Relaxed structures from a DFT study of interstitial Ar in Dy2O3 (Ia-3)

They can include metastable forms and reference structures, such as a clean host or a free molecule. Learned potentials proposed many of the starting structures, and made any amorphous part.

A periodic cell (ArDy32O48, charge -2), relaxed in r2SCAN with forces of up to 0.18 eV/Å left:
81
Lattice="0 0 -10.5989 0 10.5989 0 10.5989 0 0" pbc="T T T"
Dy 7.933 2.295 -10.584
Dy 2.646 2.993 -10.571
Dy 5.28 5.296 -10.582
Dy 7.963 7.595 -10.551
Dy 5.235 -0.001 -10.548
Dy 10.577 5.33 -10.539
O 3.777 1.374 -9.562
O 6.763 3.921 -9.542
O 1.5 6.687 -9.546
O 9.123 9.212 -9.546
O 9.546 1.505 -9.259
O 1.026 3.811 -9.226
O 6.335 6.786 -9.214
O 4.244 9.073 -9.193
O 1.402 9.617 -9.245
O 6.637 1.041 -9.105
O 3.912 4.242 -9.09
O 9.201 6.313 -9.079
Dy 5.25 2.612 -8.28
Dy 0.137 8.05 -8.214
Dy 8.242 10.579 -7.968
Dy 2.273 5.278 -7.935
Dy 7.584 5.308 -7.947
Dy 2.91 10.44 -7.828
Dy 10.547 2.649 -7.615
Dy 5.3 7.943 -7.574
O 1.369 1.146 -6.818
O 9.175 4.26 -6.771
O 3.889 6.335 -6.804
O 6.671 9.541 -6.783
O 4.246 1.451 -6.664
O 6.276 3.815 -6.674
O 0.96 6.633 -6.704
O 9.434 9.06 -6.669
O 8.998 1.421 -6.548
O 1.48 3.908 -6.338
O 6.767 6.653 -6.326
O 3.945 9.174 -6.262
Dy 0.269 10.309 -5.581
Dy 2.522 7.671 -5.441
Dy 5.309 0.004 -5.284
Dy 2.668 2.336 -5.299
Dy 7.868 3.045 -5.35
Dy 5.246 5.341 -5.28
Dy 10.582 5.267 -5.274
Dy 7.929 8.264 -5.248
O 6.696 1.413 -4.261
O 9.073 6.616 -4.252
O 3.804 3.939 -4.238
O 1.507 9.213 -4.138
Ar 9.316 1.259 -4.014
O 9.552 3.878 -3.867
O 4.262 6.799 -3.905
O 6.314 9.108 -3.877
O 3.958 1.027 -3.774
O 1.252 1.596 -3.849
O 6.655 4.273 -3.808
O 1.365 6.332 -3.828
O 9.142 9.323 -3.684
Dy 5.284 2.642 -2.985
Dy 10.595 7.91 -2.944
Dy 2.981 5.327 -2.669
Dy 2.309 0.031 -2.633
Dy 8.282 5.294 -2.637
Dy 7.53 10.525 -2.567
Dy 5.268 7.931 -2.287
Dy 0.05 2.71 -2.233
O 1.373 4.302 -1.465
O 6.655 6.337 -1.466
O 3.922 9.552 -1.47
O 9.163 1.023 -1.395
O 6.303 1.473 -1.358
O 4.24 3.814 -1.358
O 1.034 9.096 -1.372
O 9.534 6.773 -1.34
O 1.468 1.402 -1.017
O 9.106 3.922 -1.007
O 3.789 6.665 -1.038
O 6.76 9.204 -0.975
Dy 2.634 8.305 -0.003
Dy 10.571 10.594 -0.011

A periodic cell (ArDy32O48, charge -1, atomic moments summing to 0.7 μB), relaxed in r2SCAN with forces of up to 0.11 eV/Å left:
81
Lattice="0 0 -10.5989 0 10.5989 0 10.5989 0 0" pbc="T T T"
Dy 7.955 2.357 -10.562
Dy 0.008 5.291 -10.594
Dy 5.291 5.327 -10.588
O 6.797 3.989 -9.567
O 9.169 9.215 -9.58
O 3.775 1.392 -9.483
O 1.464 6.676 -9.548
Ar 6.551 9.33 -9.291
O 9.571 1.517 -9.201
O 1.039 3.808 -9.231
O 6.306 6.726 -9.185
O 3.901 4.281 -9.122
O 9.208 6.351 -9.122
O 4.019 9.001 -9.137
O 1.312 9.592 -9.096
O 6.731 1.275 -9.022
Dy 5.283 2.696 -8.258
Dy 10.584 7.979 -8.297
Dy 2.285 5.299 -7.958
Dy 8.344 0.089 -7.895
Dy 7.583 5.324 -7.95
Dy 2.965 10.575 -7.945
Dy 0.007 2.682 -7.598
Dy 5.205 7.899 -7.522
O 1.357 1.063 -6.782
O 9.219 4.278 -6.788
O 3.887 6.313 -6.758
O 4.234 1.511 -6.678
O 6.332 3.838 -6.653
O 1.027 6.809 -6.666
O 9.561 9.145 -6.674
O 6.705 9.612 -6.696
O 9.119 1.413 -6.299
O 1.483 3.948 -6.345
O 6.761 6.691 -6.313
O 3.798 9.217 -6.301
Dy 0.022 0.015 -5.281
Dy 5.295 0.018 -5.303
Dy 2.641 2.315 -5.309
Dy 7.921 3.018 -5.283
Dy 5.288 5.296 -5.259
Dy 10.584 5.319 -5.295
Dy 2.616 7.62 -5.27
Dy 7.93 8.324 -5.299
O 6.76 1.411 -4.258
O 9.097 6.687 -4.252
O 3.778 3.934 -4.247
O 1.496 9.253 -4.245
O 6.325 9.114 -3.957
O 3.891 1.04 -3.883
O 1.033 1.527 -3.913
O 9.535 3.822 -3.927
O 4.24 6.807 -3.929
O 6.651 4.272 -3.781
O 1.354 6.368 -3.795
O 9.229 9.575 -3.816
Dy 5.21 2.627 -2.963
Dy 10.598 7.987 -2.994
Dy 7.63 0.037 -2.681
Dy 8.284 5.306 -2.66
Dy 2.322 0.097 -2.6
Dy 2.99 5.331 -2.64
Dy 10.58 2.671 -2.296
Dy 5.319 7.97 -2.322
O 9.213 1.079 -1.496
O 1.377 4.274 -1.501
O 6.687 6.359 -1.489
O 3.9 9.505 -1.513
O 6.411 1.568 -1.383
O 4.269 3.911 -1.391
O 9.578 6.796 -1.386
O 1.022 9.15 -1.387
O 6.829 9.237 -1.225
O 1.405 1.417 -1.015
O 9.11 3.962 -1.045
O 3.794 6.699 -1.047
Dy 5.062 0.276 -0.271
Dy 2.69 2.98 -0.07
Dy 7.994 7.573 -0.055
Dy 10.579 0.015 0
Dy 2.604 8.274 -0.003

A periodic cell (ArDy32O48), relaxed in r2SCAN:
81
Lattice="0 0 -10.5989 0 10.5989 0 10.5989 0 0" pbc="T T T"
Dy 5.285 5.307 -10.591
O 3.834 1.407 -9.592
O 6.793 3.932 -9.56
O 1.457 6.693 -9.562
O 9.083 9.207 -9.579
O 9.539 1.496 -9.232
O 1.038 3.814 -9.233
O 6.329 6.794 -9.228
O 4.254 9.136 -9.204
O 1.394 9.631 -9.245
O 6.665 1.048 -9.109
O 3.923 4.263 -9.102
O 9.185 6.304 -9.14
Dy 10.499 7.883 -8.386
Dy 5.316 2.674 -8.307
Dy 3.08 0.094 -8.014
Dy 8.282 10.586 -7.952
Dy 2.276 5.297 -7.936
Dy 7.59 5.295 -7.947
Dy 10.588 2.666 -7.624
Dy 5.295 7.962 -7.583
O 1.39 1.164 -6.821
O 9.203 4.254 -6.79
O 3.898 6.337 -6.761
O 6.668 9.566 -6.8
O 4.272 1.508 -6.692
O 6.336 3.804 -6.675
O 0.957 6.651 -6.702
O 9.431 9.078 -6.695
Ar 1.429 9.162 -6.732
O 9.092 1.373 -6.334
O 1.494 3.925 -6.331
O 6.779 6.665 -6.343
O 3.942 9.196 -6.264
Dy 5.318 0.003 -5.293
Dy 2.648 2.313 -5.31
Dy 7.938 2.998 -5.295
Dy 5.305 5.275 -5.298
Dy 10.587 5.275 -5.296
Dy 7.93 8.274 -5.296
Dy 10.51 0.083 -5.216
Dy 2.711 7.512 -5.202
O 6.815 1.384 -4.234
O 3.804 3.927 -4.249
O 9.098 6.666 -4.244
O 1.517 9.201 -4.134
O 1.03 1.502 -3.926
O 9.527 3.777 -3.915
O 4.289 6.758 -3.891
O 6.341 9.107 -3.91
O 3.928 1.054 -3.802
O 6.665 4.255 -3.804
O 1.387 6.321 -3.791
O 9.221 9.563 -3.797
Dy 5.297 2.646 -2.99
Dy 0.005 7.946 -2.985
Dy 8.284 5.297 -2.652
Dy 2.318 0.004 -2.634
Dy 7.596 0.004 -2.644
Dy 3.002 5.276 -2.623
Dy 10.588 2.655 -2.301
Dy 5.298 7.952 -2.296
O 9.208 1.066 -1.521
O 1.369 4.256 -1.496
O 6.66 6.338 -1.501
O 3.928 9.555 -1.485
O 6.338 1.494 -1.371
O 4.254 3.798 -1.367
O 9.543 6.789 -1.371
O 1.026 9.099 -1.373
O 1.485 1.39 -1.045
O 9.099 3.928 -1.043
O 3.798 6.67 -1.036
O 6.789 9.223 -1.043
Dy 5.317 0.001 -0.011
Dy 10.589 0.006 -0.024
Dy 7.947 2.309 -0.001
Dy 2.641 3.004 -0.003
Dy 10.592 5.288 -0.023
Dy 7.917 7.59 -0.022
Dy 2.631 8.315 -0.003

A periodic cell (ArDy32O48, charge +2, net moment 2 μB), relaxed in HSE06 with forces of up to 0.14 eV/Å left:
81
Lattice="0 0 -10.5989 0 10.5989 0 10.5989 0 0" pbc="T T T"
O 3.861 1.349 -9.58
O 1.478 6.721 -9.606
O 9.238 9.112 -9.577
O 6.838 3.914 -9.531
O 1.093 3.848 -9.391
O 9.599 1.453 -9.267
O 6.421 6.746 -9.237
O 4.344 9.102 -9.246
O 6.734 1.032 -9.148
O 3.978 4.224 -9.13
O 1.473 9.62 -9.132
Ar 9.559 5.741 -9
Dy 5.319 2.582 -8.319
Dy 0.203 8.157 -8.238
Dy 2.354 5.306 -8.016
Dy 8.32 10.571 -7.972
Dy 3.063 0.023 -7.946
O 7.917 7.578 -7.932
Dy 7.365 5.16 -7.768
Dy 0.027 2.656 -7.685
Dy 5.354 8.028 -7.593
O 1.402 1.075 -6.86
O 9.169 4.276 -6.817
O 3.973 6.356 -6.85
O 4.281 1.494 -6.68
O 1.065 6.791 -6.709
O 9.655 9.171 -6.674
O 6.684 9.67 -6.739
O 6.266 3.743 -6.61
O 9.135 1.401 -6.407
O 1.504 3.946 -6.427
O 3.832 9.221 -6.357
O 6.745 6.681 -6.246
Dy 5.315 0.009 -5.272
Dy 0.041 0.057 -5.324
Dy 2.674 2.331 -5.343
Dy 7.98 2.958 -5.286
Dy 0.021 5.296 -5.312
Dy 5.253 5.29 -5.262
Dy 2.667 7.609 -5.332
Dy 8.009 8.34 -5.323
O 6.834 1.368 -4.252
O 3.83 3.926 -4.285
O 9.127 6.684 -4.265
O 1.522 9.227 -4.3
O 1.103 1.495 -3.973
O 9.578 3.789 -3.953
O 4.271 6.823 -3.955
O 6.394 9.096 -3.928
O 3.949 1.08 -3.807
O 6.695 4.271 -3.803
O 1.388 6.33 -3.781
O 9.264 9.587 -3.835
Dy 5.347 2.637 -3.005
Dy 0.031 7.988 -3.034
Dy 7.647 0.014 -2.679
Dy 3.09 5.3 -2.721
Dy 8.322 5.302 -2.673
Dy 2.363 10.584 -2.694
Dy 0.032 2.576 -2.383
Dy 5.332 7.949 -2.35
O 1.547 4.089 -1.72
O 9.264 1.034 -1.518
O 6.704 6.354 -1.502
O 3.993 9.55 -1.535
O 6.41 1.518 -1.383
O 4.332 3.798 -1.388
O 1.107 9.073 -1.401
O 9.588 6.829 -1.337
O 1.544 1.326 -1.081
O 9.267 3.979 -1.058
O 6.851 9.227 -1.065
O 3.82 6.643 -1.047
Dy 0.411 5.307 -0.464
Dy 7.928 7.689 -0.096
Dy 0.053 10.593 -0.063
Dy 5.353 0.019 -0.036
Dy 8.029 2.336 -0.018
Dy 2.728 2.918 -0.049
Dy 5.325 5.246 -0.045
Dy 2.733 8.315 -0.033

A periodic cell (ArDy32O48, charge +1, net moment 1 μB), relaxed in HSE06:
81
Lattice="0 0 -10.5989 0 10.5989 0 10.5989 0 0" pbc="T T T"
Dy 5.337 5.274 -10.583
Dy 2.64 8.286 -10.58
Dy 5.332 10.574 -10.591
O 9.008 9.261 -9.666
O 3.833 1.354 -9.558
O 6.835 3.921 -9.548
O 1.454 6.668 -9.425
O 9.144 6.236 -9.325
O 9.579 1.51 -9.249
O 1.121 3.78 -9.246
O 6.34 6.79 -9.221
O 4.244 9.081 -9.203
O 1.352 9.606 -9.172
O 6.693 1.031 -9.108
O 3.966 4.239 -9.075
Dy 10.321 7.939 -8.573
Dy 5.362 2.627 -8.299
Dy 3.026 0.007 -7.96
Dy 8.312 0.022 -7.963
Dy 2.42 5.223 -8.003
Dy 7.68 5.322 -7.917
Dy 0.046 2.631 -7.635
Dy 5.32 7.937 -7.585
Ar 1.601 8.126 -6.888
O 1.419 1.054 -6.802
O 9.267 4.173 -6.809
O 9.707 6.714 -6.781
O 9.61 9.133 -6.754
O 6.745 9.509 -6.828
O 4.294 1.504 -6.688
O 6.399 3.76 -6.68
O 3.824 6.388 -6.64
O 1.537 4.016 -6.369
O 9.153 1.344 -6.345
O 6.728 6.628 -6.329
O 3.948 9.262 -6.277
Dy 8.044 8.175 -5.372
Dy 5.422 0.025 -5.33
Dy 2.694 2.3 -5.309
Dy 7.988 2.95 -5.306
Dy 5.337 5.194 -5.306
Dy 0.052 10.593 -5.305
Dy 10.557 5.251 -5.243
Dy 3.107 7.738 -4.892
O 6.877 1.352 -4.232
O 3.828 3.878 -4.235
O 1.602 9.242 -4.206
O 9.127 6.637 -4.127
O 1.51 6.393 -3.967
O 6.356 9.044 -3.953
O 1.083 1.497 -3.949
O 9.58 3.792 -3.944
O 9.28 9.505 -3.853
O 3.981 1.02 -3.827
O 6.708 4.199 -3.806
O 4.496 6.634 -3.766
Dy 5.346 2.604 -2.978
Dy 0.058 7.935 -3.007
Dy 7.658 10.548 -2.677
Dy 2.362 0.025 -2.634
Dy 3.042 5.227 -2.625
Dy 8.295 5.262 -2.633
Dy 0.02 2.623 -2.335
Dy 5.373 7.946 -2.236
O 9.244 1.042 -1.547
O 1.402 4.229 -1.539
O 6.686 6.295 -1.484
O 3.942 9.521 -1.487
O 6.366 1.451 -1.367
O 4.29 3.766 -1.357
O 9.624 6.785 -1.383
O 1.065 9.094 -1.378
O 1.515 1.38 -1.058
O 9.145 3.895 -1.062
O 6.816 9.218 -1.062
O 3.788 6.636 -1
Dy 7.913 7.551 -0.083
Dy 0.02 0.023 -0.043
Dy 7.968 2.302 -0.018
Dy 2.684 2.943 -0.017
Dy 0.033 5.246 -0.045

A periodic cell (ArDy32O48), relaxed in HSE06:
81
Lattice="0 0 -10.5989 0 10.5989 0 10.5989 0 0" pbc="T T T"
Dy 2.655 8.283 -10.595
O 3.936 1.4 -9.639
O 6.788 3.936 -9.561
O 1.503 6.67 -9.572
O 9.093 9.226 -9.566
Ar 1.432 1.428 -9.174
O 9.442 1.52 -9.212
O 0.97 3.934 -9.208
O 6.343 6.799 -9.23
O 4.28 9.086 -9.216
O 6.672 1.033 -9.102
O 3.908 4.262 -9.138
O 9.212 6.344 -9.112
O 1.395 9.441 -9.084
Dy 5.3 2.639 -8.319
Dy 10.596 7.934 -8.279
Dy 2.287 5.3 -7.966
Dy 7.597 5.303 -7.958
Dy 8.284 0.009 -7.95
Dy 3.084 10.504 -7.892
Dy 5.321 7.923 -7.598
Dy 10.507 2.71 -7.521
O 9.194 4.295 -6.766
O 3.93 6.336 -6.803
O 6.669 9.548 -6.797
O 1.399 0.966 -6.669
O 4.261 1.466 -6.698
O 6.336 3.801 -6.674
O 1.044 6.787 -6.669
O 9.545 9.1 -6.67
O 9.087 1.389 -6.325
O 1.466 3.906 -6.345
O 6.804 6.664 -6.344
O 3.84 9.193 -6.309
Dy 5.325 0.001 -5.295
Dy 2.639 2.287 -5.305
Dy 7.924 3.007 -5.283
Dy 0.002 5.309 -5.28
Dy 5.292 5.291 -5.314
Dy 2.647 7.597 -5.301
Dy 7.953 8.287 -5.302
Dy 10.594 10.593 -5.282
O 6.798 1.374 -4.262
O 3.802 3.929 -4.269
O 9.103 6.668 -4.26
O 1.494 9.212 -4.26
O 1.034 1.502 -3.934
O 9.549 3.807 -3.936
O 4.262 6.803 -3.941
O 6.344 9.102 -3.936
O 3.936 1.044 -3.817
O 6.664 4.261 -3.802
O 1.375 6.342 -3.806
O 9.217 9.532 -3.781
Dy 5.304 2.646 -3.006
Dy 10.597 7.943 -3.001
Dy 3.008 5.32 -2.681
Dy 8.287 5.302 -2.652
Dy 2.326 10.595 -2.669
Dy 7.603 10.596 -2.662
Dy 0.011 2.655 -2.32
Dy 5.302 7.952 -2.317
O 9.226 1.038 -1.512
O 1.389 4.28 -1.52
O 6.669 6.344 -1.503
O 3.935 9.544 -1.504
O 6.345 1.493 -1.392
O 4.296 3.84 -1.411
O 9.533 6.823 -1.388
O 1.039 9.093 -1.378
O 1.52 1.393 -1.162
O 9.101 3.934 -1.061
O 3.808 6.668 -1.055
O 6.823 9.217 -1.072
Dy 2.711 3.084 -0.099
Dy 10.514 10.514 -0.091
Dy 7.935 2.326 -0.01
Dy 5.31 5.323 -0.005
Dy 10.594 5.322 -0.012
Dy 7.943 7.603 -0.01
Dy 5.323 10.594 -0.011

A periodic cell (ArDy32O48, charge -1, net moment 1 μB), relaxed in HSE06:
81
Lattice="0 0 -10.5989 0 10.5989 0 10.5989 0 0" pbc="T T T"
Dy 7.947 2.314 -10.597
Dy 2.652 8.306 -10.584
Dy 5.329 10.592 -10.58
O 4.145 1.661 -10.054
O 6.778 3.936 -9.571
O 1.496 6.684 -9.574
O 9.105 9.236 -9.564
O 9.529 1.503 -9.219
O 0.936 3.92 -9.23
O 3.885 4.302 -9.153
O 6.344 6.818 -9.234
O 6.697 1.03 -9.075
Ar 1.796 1.485 -9.068
O 9.208 6.351 -9.1
O 4.209 9.146 -9.131
O 1.345 9.495 -9.15
Dy 5.248 2.611 -8.373
Dy 0.032 7.961 -8.236
Dy 2.254 5.288 -7.973
Dy 7.597 5.287 -7.966
Dy 8.302 10.592 -7.943
Dy 10.53 2.667 -7.551
Dy 5.328 7.922 -7.579
Dy 2.845 10.207 -7.607
O 4.172 1.381 -6.772
O 9.187 4.254 -6.785
O 3.901 6.328 -6.823
O 6.693 9.541 -6.804
O 6.302 3.777 -6.696
O 0.958 6.663 -6.676
O 9.493 9.071 -6.654
O 1.326 1.007 -6.641
O 9.08 1.364 -6.327
O 1.474 3.878 -6.347
O 6.797 6.643 -6.347
O 3.99 9.108 -6.134
Dy 2.561 7.6 -5.358
Dy 5.367 0.032 -5.317
Dy 2.638 2.273 -5.303
Dy 7.913 2.995 -5.309
Dy 5.264 5.285 -5.331
Dy 10.58 5.26 -5.272
Dy 7.941 8.263 -5.284
Dy 0.013 10.525 -5.284
O 3.789 3.924 -4.287
O 6.818 1.387 -4.247
O 9.091 6.643 -4.248
O 1.51 9.209 -4.179
O 4.259 6.807 -3.959
O 1.043 1.489 -3.916
O 9.508 3.773 -3.929
O 6.359 9.124 -3.933
O 3.955 1.05 -3.818
O 6.65 4.263 -3.818
O 1.348 6.345 -3.828
O 9.221 9.502 -3.772
Dy 5.312 2.648 -2.985
Dy 0 7.939 -2.974
Dy 8.265 5.294 -2.65
Dy 3.012 5.362 -2.719
Dy 2.335 0.015 -2.639
Dy 7.623 -0.001 -2.65
Dy 10.596 2.652 -2.323
Dy 5.296 7.969 -2.338
O 1.352 4.33 -1.582
O 9.239 1.044 -1.501
O 4.309 3.931 -1.473
O 6.663 6.362 -1.51
O 3.944 9.547 -1.479
O 6.404 1.495 -1.403
O 9.519 6.819 -1.383
O 1.045 9.108 -1.366
O 1.501 1.429 -1.125
O 9.085 3.936 -1.051
O 3.798 6.698 -1.06
O 6.828 9.219 -1.077
Dy 2.713 3.166 -0.175
Dy 5.307 5.346 -0.01
Dy 10.577 5.335 -0.006
Dy 7.958 7.623 -0.001
Dy 10.573 10.582 -0.034

A periodic cell (ArDy32O48, charge -2), relaxed in HSE06:
81
Lattice="0 0 -10.5989 0 10.5989 0 10.5989 0 0" pbc="T T T"
Dy 7.949 2.317 -10.597
Dy 10.569 5.344 -10.592
Dy 7.97 7.627 -10.579
Dy 2.655 8.311 -10.578
Dy 5.332 10.593 -10.578
O 4.174 1.693 -10.106
O 6.776 3.939 -9.571
O 1.495 6.69 -9.581
O 9.113 9.246 -9.563
O 9.531 1.506 -9.223
O 0.932 3.92 -9.233
O 3.88 4.304 -9.157
O 6.341 6.821 -9.228
O 1.359 9.538 -9.2
O 6.694 1.038 -9.073
Ar 1.847 1.504 -9.059
O 9.201 6.336 -9.1
O 4.215 9.148 -9.133
Dy 5.238 2.61 -8.372
Dy 0.098 8.013 -8.19
Dy 2.242 5.288 -7.972
Dy 7.6 5.291 -7.961
Dy 8.293 10.589 -7.94
Dy 5.304 7.923 -7.572
Dy 2.805 10.179 -7.594
Dy 10.535 2.658 -7.55
O 9.179 4.24 -6.779
O 3.888 6.311 -6.818
O 6.677 9.545 -6.809
O 4.186 1.405 -6.747
O 6.302 3.772 -6.699
O 0.905 6.593 -6.689
O 9.43 9.052 -6.665
O 1.328 1.058 -6.649
O 9.085 1.349 -6.339
O 1.476 3.876 -6.339
O 6.785 6.641 -6.347
O 4.014 9.101 -6.112
Dy 2.5 7.632 -5.423
Dy 5.356 0.035 -5.322
Dy 2.639 2.277 -5.297
Dy 7.913 2.975 -5.317
Dy 10.573 5.24 -5.262
Dy 5.254 5.29 -5.326
Dy 7.927 8.257 -5.28
Dy 0.082 10.44 -5.347
O 3.787 3.927 -4.279
O 6.817 1.384 -4.242
O 9.077 6.631 -4.242
O 1.527 9.189 -4.114
O 4.291 6.805 -3.95
O 1.056 1.471 -3.917
O 9.491 3.755 -3.924
O 6.363 9.133 -3.925
O 3.958 1.052 -3.804
O 6.649 4.256 -3.819
O 1.333 6.342 -3.835
O 9.232 9.488 -3.785
Dy 5.313 2.647 -2.979
Dy 10.596 7.935 -2.964
Dy 3.011 5.386 -2.737
Dy 7.641 10.597 -2.662
Dy 2.335 0.016 -2.629
Dy 8.258 5.288 -2.646
Dy 0.002 2.643 -2.336
Dy 5.301 7.972 -2.338
O 1.348 4.337 -1.594
O 9.242 1.052 -1.506
O 4.311 3.951 -1.482
O 6.666 6.365 -1.501
O 3.951 9.549 -1.473
O 6.418 1.494 -1.408
O 9.51 6.815 -1.378
O 1.038 9.104 -1.358
O 1.5 1.439 -1.118
O 9.086 3.934 -1.052
O 3.8 6.702 -1.061
O 6.841 9.227 -1.074
Dy 2.712 3.182 -0.19
Dy 5.306 5.354 -0.005
Dy 10.574 10.586 -0.033

A periodic cell (ArDy32O48, charge +3, net moment 3 μB), relaxed in HSE06:
81
Lattice="0 0 -10.5989 0 10.5989 0 10.5989 0 0" pbc="T T T"
Dy 7.907 7.57 -10.589
O 3.888 1.393 -9.583
O 6.758 3.961 -9.57
O 1.498 6.806 -9.494
O 9.074 9.201 -9.503
Ar 1.174 1.175 -9.427
O 9.269 1.567 -9.237
O 1.022 3.887 -9.211
O 6.327 6.799 -9.216
O 4.269 9.13 -9.215
O 6.808 1.11 -9.107
O 3.908 4.276 -9.12
O 9.202 6.304 -9.102
O 1.367 9.27 -9.041
Dy 5.312 2.693 -8.297
Dy 10.47 7.836 -8.164
Dy 2.308 5.311 -7.911
Dy 7.584 5.291 -7.938
Dy 3.103 10.574 -7.857
Dy 8.277 10.554 -7.85
Dy 5.309 7.926 -7.596
Dy 10.575 2.748 -7.501
O 9.218 4.289 -6.766
O 3.937 6.332 -6.797
O 6.677 9.544 -6.802
O 1.394 1.022 -6.716
O 4.277 1.484 -6.697
O 6.333 3.808 -6.669
O 1.035 6.758 -6.644
O 9.553 9.111 -6.6
O 9.131 1.39 -6.336
O 1.485 3.908 -6.328
O 6.812 6.68 -6.338
O 3.839 9.217 -6.315
Dy 5.34 0.006 -5.305
Dy 2.695 2.307 -5.294
Dy 7.926 3.009 -5.297
Dy 0.007 5.3 -5.265
Dy 5.312 5.311 -5.293
Dy 2.668 7.583 -5.313
Dy 7.937 8.272 -5.259
Dy 10.592 10.596 -5.257
O 6.8 1.388 -4.278
O 3.809 3.936 -4.273
O 9.112 6.674 -4.255
O 1.503 9.201 -4.301
O 9.545 3.803 -3.929
O 4.267 6.811 -3.925
O 6.35 9.112 -3.931
O 3.962 1.034 -3.847
O 1.111 1.497 -3.798
O 6.68 4.266 -3.793
O 1.389 6.326 -3.805
O 9.246 9.56 -3.732
Dy 5.292 2.667 -3.022
Dy 0.016 7.906 -3.035
Dy 2.442 10.469 -2.768
Dy 7.57 0.016 -2.698
Dy 3.009 5.307 -2.679
Dy 8.273 5.346 -2.668
Dy 10.555 2.755 -2.329
Dy 5.347 7.936 -2.332
O 9.201 1.102 -1.532
O 1.39 4.268 -1.474
O 6.675 6.349 -1.493
O 4.005 9.552 -1.493
O 6.304 1.502 -1.403
O 4.29 3.838 -1.387
O 9.561 6.872 -1.359
O 1.103 9.071 -1.404
O 1.564 1.365 -1.333
O 9.112 4.004 -1.053
O 3.804 6.676 -1.06
O 6.873 9.245 -1.044
Dy 10.268 10.266 -0.34
Dy 7.836 2.441 -0.136
Dy 2.756 8.275 -0.051
Dy 2.748 3.102 -0.03
Dy 5.3 5.339 0.001
Dy 10.597 5.347 -0.013
Dy 5.348 10.592 -0.008

A periodic cell (ArDy32O48, charge +3, net moment 3 μB), relaxed in DD-RSH-CAM:
81
Lattice="0 0 -10.5989 0 10.5989 0 10.5989 0 0" pbc="T T T"
Dy 2.76 3.117 -10.595
Dy 5.307 5.339 -10.597
Dy 7.902 7.565 -10.588
Dy 5.339 10.597 -10.594
O 3.87 1.401 -9.575
O 6.767 3.96 -9.569
O 1.481 6.783 -9.5
O 9.079 9.201 -9.502
Ar 1.157 1.156 -9.448
O 9.349 1.592 -9.247
O 1.03 3.872 -9.203
O 6.327 6.8 -9.213
O 4.234 9.123 -9.212
O 6.781 1.104 -9.125
O 3.926 4.287 -9.114
O 9.196 6.304 -9.106
O 1.351 9.347 -9.024
Dy 5.327 2.675 -8.294
Dy 10.47 7.817 -8.173
Dy 2.311 5.327 -7.929
Dy 7.584 5.293 -7.932
Dy 8.25 10.552 -7.864
Dy 3.116 0.009 -7.845
Dy 5.303 7.928 -7.596
Dy 0.01 2.76 -7.487
O 9.224 4.293 -6.763
O 3.934 6.342 -6.794
O 6.677 9.542 -6.796
O 1.401 1.03 -6.733
O 4.287 1.49 -6.679
O 6.342 3.809 -6.671
O 1.036 6.766 -6.643
O 9.537 9.109 -6.617
O 9.122 1.392 -6.372
O 1.493 3.926 -6.317
O 6.806 6.682 -6.338
O 3.842 9.223 -6.312
Dy 5.341 0.006 -5.297
Dy 10.597 0.01 -5.266
Dy 2.677 2.31 -5.277
Dy 7.929 3.008 -5.301
Dy 0.008 5.307 -5.265
Dy 5.308 5.308 -5.297
Dy 2.673 7.583 -5.311
Dy 7.942 8.27 -5.263
O 6.801 1.39 -4.277
O 3.811 3.933 -4.263
O 1.498 9.196 -4.302
O 9.115 6.676 -4.249
O 9.543 3.808 -3.928
O 4.268 6.805 -3.923
O 6.357 9.115 -3.928
O 3.963 1.035 -3.838
O 1.105 1.48 -3.822
O 6.683 4.267 -3.799
O 1.392 6.327 -3.805
O 9.25 9.563 -3.731
Dy 5.294 2.672 -3.021
Dy 0.018 7.901 -3.041
Dy 2.433 10.47 -2.787
Dy 7.566 0.017 -2.701
Dy 3.008 5.303 -2.676
Dy 8.27 5.342 -2.663
Dy 10.552 2.741 -2.354
Dy 5.343 7.941 -2.334
O 9.203 1.101 -1.522
O 1.392 4.234 -1.483
O 6.677 6.356 -1.49
O 3.988 9.537 -1.496
O 6.305 1.498 -1.409
O 4.293 3.841 -1.381
O 9.564 6.874 -1.356
O 1.106 9.076 -1.406
O 1.586 1.352 -1.257
O 9.109 3.988 -1.068
O 3.809 6.676 -1.062
O 6.874 9.249 -1.041
Dy 10.238 10.23 -0.371
Dy 7.819 2.432 -0.135
Dy 2.744 8.249 -0.052
Dy 0.01 5.338 -0.007
